Task: estimate the GGA-PBEsol result for a neutral vacant Zr site in a sheet of ZrF₄ (zirconium tetrafluoride) (cell size N_atoms = 40).
Answer: calculated largest spacing between adjacent energy levels near the Fermi level 4.428 eV and calculated occupied-unoccupied gap 0.042 eV

Task: estimate the HSE result for a Cl-for-Br substitution in a sheet of ZrS₂Br₂ (x_Cl = 6.25%).
Answer: calculated largest spacing between adjacent energy levels near the Fermi level 2.515 eV and calculated occupied-unoccupied gap 2.515 eV

Q: What does HSE06+D3(BJ) give for a neutral vacant S site (site 2 of 4) in AgPS₄ (#2) (cell size N_atoms = 36) (remark: doubtful: a hybrid seldom loses a moment, so this one has probably kept a false state from its start)?
A: The calculated largest spacing between adjacent energy levels near the Fermi level is 0.797 eV, the M_tot per cell is 0.000 Bohr magnetons and the largest atomic spin magnetic moment is 0.175 Bohr magnetons.

Q: What does r2SCAN+rVV10 give for a neutral vacant Ag site in AgCuS (silver copper sulfide) (#63) (cell size N_atoms = 24)?
A: The calculated largest spacing between adjacent energy levels near the Fermi level is 0.537 eV and the calculated occupied-unoccupied gap is 0.000 eV.
In the lab, undoped AgCuS (room-temperature orthorhombic (beta), Cmc21) shows a band gap of 1.25 eV (powder, 300 K, diffuse reflectance).

Q: What does AM05 give for a neutral Se vacancy (site 6 of 7) in Cd7HgSe7Te (Cm) (32-atom cell)?
A: The calculated largest spacing between adjacent energy levels near the Fermi level is 0.719 eV and the calculated occupied-unoccupied gap is 0.719 eV.

Task: estimate the HSE result for a Bi-for-Te substitution in Mn₃Cs₂Te₄ (#72) (1/16 substitution) (remark: not the ground state; doubtful).
Answer: calculated largest spacing between adjacent energy levels near the Fermi level 0.871 eV

Task: estimate the HSEsol result for a neutral C self-interstitial in La₂CN₃Cl (#65) (cell size N_atoms = 28).
Answer: calculated largest spacing between adjacent energy levels near the Fermi level 2.038 eV and calculated occupied-unoccupied gap 2.038 eV

Task: estimate the DD-r2SCANH result for a S-for-P substitution (site 2 of 3) in Cu₄P₃Se₄ (#2) (1/12 substitution) (remark: doubtful).
Answer: calculated largest spacing between adjacent energy levels near the Fermi level 1.066 eV

Task: estimate the HSE result for ZnSrF₄ (#15).
Answer: calculated largest spacing between adjacent energy levels near the Fermi level 7.557 eV and calculated occupied-unoccupied gap 7.557 eV

Task: estimate the HISS result for a vanadium-for-Zr substitution in a sheet of ZrS₂ (zirconium disulfide) (x_V = 6.25%) (remark: doubtful).
Answer: calculated largest spacing between adjacent energy levels near the Fermi level 1.843 eV and calculated occupied-unoccupied gap 1.843 eV

Task: estimate the HISS result for a Cr-for-Si substitution in pyrochlore indium disilicate (1/8 substitution) (remark: doubtful).
Answer: calculated largest spacing between adjacent energy levels near the Fermi level 3.295 eV

Q: What does DD-r2SCANH give for a neutral vacant Cu site in CdCuCsSe₂ (#12) (cell size N_atoms = 30) (remark: doubtful: a hybrid seldom loses a moment, so this one has probably kept a false state from its start)?
A: The calculated largest spacing between adjacent energy levels near the Fermi level is 2.637 eV, the calculated occupied-unoccupied gap is 0.000 eV, the M_tot per cell is 0.000 Bohr magnetons and the largest atomic spin magnetic moment is 0.154 Bohr magnetons.